Computed values

Q: What does linear response in PBEsol give for rhombohedral ScZrBeAl3 [R-3m]?
A: The dimensionless e-ph coupling constant is 0.36.

Task: estimate the linear response in PBEsol result for Sr<sub>2</sub>Hg [I4/mmm].
Answer: dimensionless e-ph coupling constant 0.24

Task: estimate the linear response in PBEsol result for Li<sub>3</sub>ZrP<sub>2</sub> [P-3m1].
Answer: dimensionless e-ph coupling constant 0.48

Task: estimate the linear response in PBEsol result for Hf2Ta3Re [R-3m].
Answer: dimensionless e-ph coupling constant 0.54

Task: estimate the linear response in PBEsol result for B2 ScCu.
Answer: dimensionless e-ph coupling constant 0.46

Task: estimate the linear response in PBEsol result for Zr6PdSb2 [P-62m].
Answer: dimensionless e-ph coupling constant 0.38

Q: What does linear response in PBEsol give for o-MAX TiMo<sub>2</sub>AlC<sub>2</sub>?
A: The dimensionless e-ph coupling constant is 0.47.

Experiment gives LiPd2Si (Fm-3m) an electron–phonon coupling constant of 0.49 (full Heusler L21, ceramic, by McMillan's formula, heat capacity with McMillan formula).
Q: What does linear response in PBEsol give for LiPd2Si [Fm-3m]?
A: The dimensionless e-ph coupling constant is 0.48.

Q: What does linear response in r2SCAN give for Sc<sub>3</sub>AlN [Pm-3m]?
A: The dimensionless e-ph coupling constant is 0.19.

In the lab, Mo3Ge (Pm-3n) shows an electron–phonon coupling constant of 0.46 (A15, by McMillan's formula, disordered sample, residual resistivity about 45 uohm cm, mu*=0.1).
Q: What does linear response in PBEsol give for A15 Mo<sub>3</sub>Ge [Pm-3n]?
A: The dimensionless e-ph coupling constant is 0.45.

Experimentally, Ti3Sb (Pm-3n) has an electron–phonon coupling constant of 0.74 (polycrystal, by McMillan's formula, inverted McMillan formula from Tc and the Debye temperature).
Q: What does linear response in PBEsol give for Ti<sub>3</sub>Sb [Pm-3n]?
A: The dimensionless e-ph coupling constant is 1.52.

Task: estimate the linear response in PBEsol result for hexagonal Laves phase MgIr<sub>2</sub>.
Answer: dimensionless e-ph coupling constant 0.57

Q: What does linear response in PBEsol give for Ni5PdGaTe2 [I4mm]?
A: The dimensionless e-ph coupling constant is 0.25.

Q: What does linear response in r2SCAN give for MoB3 [R-3m]?
A: The dimensionless e-ph coupling constant is 0.24.

Q: What does linear response in PBEsol give for YAgSb2 [P4/nmm]?
A: The dimensionless e-ph coupling constant is 0.35.

Q: What does linear response in PBEsol give for Li<sub>2</sub>Rh [P6/mmm]?
A: The dimensionless e-ph coupling constant is 0.25.

Q: What does linear response in PBEsol give for CsCl-type ScAl?
A: The dimensionless e-ph coupling constant is 0.17.

Task: estimate the linear response in PBEsol result for SrNiN [P4<sub>2</sub>/mmc].
Answer: dimensionless e-ph coupling constant 0.07

Task: estimate the linear response in PBEsol result for PdAlO<sub>2</sub> [R-3m].
Answer: dimensionless e-ph coupling constant 0.06

Task: estimate the linear response in PBEsol result for LiRuIn<sub>2</sub> [Fm-3m].
Answer: dimensionless e-ph coupling constant 0.31

Task: estimate the linear response in r2SCAN result for LiAuSn [P6<sub>3</sub>/mmc].
Answer: dimensionless e-ph coupling constant 0.67

Task: estimate the linear response in r2SCAN result for ErTa<sub>4</sub>C<sub>5</sub> [R-3m].
Answer: dimensionless e-ph coupling constant 0.88

Q: What does linear response in PBEsol give for CaRhSi<sub>2</sub> [Cmcm]?
A: The dimensionless e-ph coupling constant is 0.83.

Q: What does linear response in PBEsol give for RaIn<sub>2</sub>Ga<sub>2</sub> [I4/mmm]?
A: The dimensionless e-ph coupling constant is 0.27.

Q: What does linear response in r2SCAN give for Pt7Ga [Fm-3m]?
A: The dimensionless e-ph coupling constant is 0.61.

Task: estimate the linear response in PBEsol result for LiTc<sub>3</sub>Pt<sub>2</sub> [P-6m2].
Answer: dimensionless e-ph coupling constant 0.75

Task: estimate the linear response in PBEsol result for LaRuGeO [P4/nmm].
Answer: dimensionless e-ph coupling constant 0.60

Q: What does linear response in PBEsol give for ordered Na<sub>0.2</sub>Li<sub>0.8</sub> [R-3m]?
A: The dimensionless e-ph coupling constant is 0.34.

Q: What does linear response in PBEsol give for ZrTaC<sub>2</sub> [R-3m]?
A: The dimensionless e-ph coupling constant is 0.51.

Task: estimate the linear response in r2SCAN result for Ca<sub>2</sub>AgAl<sub>3</sub> [R-3m].
Answer: dimensionless e-ph coupling constant 0.38

Q: What does linear response in PBEsol give for ScNbRu<sub>2</sub> [Fm-3m]?
A: The dimensionless e-ph coupling constant is 0.07.

Q: What does linear response in PBEsol give for LaPtGa3 [I4mm]?
A: The dimensionless e-ph coupling constant is 0.50.